Computed values

crystal & space group & case & method & remark & top zone-centre optical mode [1/cm] & lab value \\
\hline
BaSrAgBi & F-43m & +3% biaxial strain in the (111) plane & PET-OMAD-S (machine-learned potential) & without LO-TO splitting & 100 & - \\
SnGe3Si6 & Imm2, no. 44 & biaxially strained by +3% in the (100) plane & BEEF-vdW & doubtful: differences from other cells or methods may come from unequal k-meshes, smearings or other settings; without LO-TO splitting & 444 & - \\
Si3GeSn2 & I-4m2, no. 119 & - & GFN1-xTB (tight binding) & without LO-TO splitting & 370 & - \\
InGaAs2 & Cm, no. 8 & biaxially strained by +1.5% in the (001) plane & DFT (PBEsol) & without LO-TO splitting & 244 & - \\
ScTaO4 & I-4m2, no. 119 & - & DFT (LDA) & without LO-TO splitting & 693 & - \\
C2F4 & P2_1/c, no. 14 & P = 3 GPa & HSE06+D3 & without LO-TO splitting & 1971 & - \\
Mn2CoIn & F-43m, no. 216 & biaxially strained by -1.5% in the (111) plane & DFT (PBEsol) & not the ground state; without LO-TO splitting & 267 & - \\
β-As2Te3 & - & biaxially strained by -1.6% in the (0001) plane & r2SCAN+D3(BJ) & without LO-TO splitting & 214 & unstrained As2Te3 (R-3m): highest zone-centre phonon = 198.3 cm⁻¹ (powder, 295 K, Raman scattering) \\
alpha-nitrogen (N) & - & P = 4.5 GPa & vdW-DF3-opt1 & without LO-TO splitting & 2388 & N2 (Pa-3) at ambient pressure: highest zone-centre phonon = 2328 cm⁻¹ (Raman) \\
CsNaH2I4 & I422, no. 97 & - & DFT (r2SCAN) & without LO-TO splitting & 746 & - \\
AsSb3Se4Te2 & Pm, no. 6 & - & rVV10 & without LO-TO splitting & 196 & - \\
InSbTe3 & R3m & +1.5% shear strain between [1-100] and [0001] & rVV10 & without LO-TO splitting & 149 & - \\
Y2ZrN3 & I4/mmm, no. 139 & - & DFT (r2SCAN) & without LO-TO splitting & 553 & - \\
Ta2NbAsP2 & Amm2, no. 38 & [001] axis strained uniaxially by -3% & hybrid DFT (HSE06) & without LO-TO splitting & 391 & - \\
C54 TiGe2 & Fddd & -2% biaxial strain in the (100) plane & hybrid DFT (HSE06) & without LO-TO splitting & 353 & - \\
Cd3Hg2Se5 & R3m, no. 160 & biaxially strained by +1% in the (10-10) plane & vdW-DF3-opt2 & without LO-TO splitting & 181 & - \\
SrP2O6 & P-31m, no. 162 & - & PET-MAD-S 1.6 (machine-learned potential) & without LO-TO splitting & 928 & - \\
W3VC4 & Cmm2 & - & DFT (PBEsol) & without LO-TO splitting & 698 & - \\
CsGeTeS2 & P1, no. 1 & - & optB88-vdW & without LO-TO splitting & 436 & - \\
HgTl2PbBr4 & C2/m & -1.5% biaxial strain in the (010) plane & DFT (PBEsol) & without LO-TO splitting & 131 & - \\
Al5P4Sb & Imm2, no. 44 & - & PET-OMAD-S (machine-learned potential) & without LO-TO splitting & 433 & - \\
PdCu4Sb & F-43m, no. 216 & shear strain of +3.38% between the [001] and [110] directions & hybrid DFT (HSE06) & without LO-TO splitting & 313 & - \\
ZnHg3Se4 & I-42m, no. 121 & - & DFT (PBEsol) & without LO-TO splitting & 204 & - \\
VMn3In2C2 & P3m1, no. 156 & - & PET-OMat-S (machine-learned potential) & without LO-TO splitting & 656 & - \\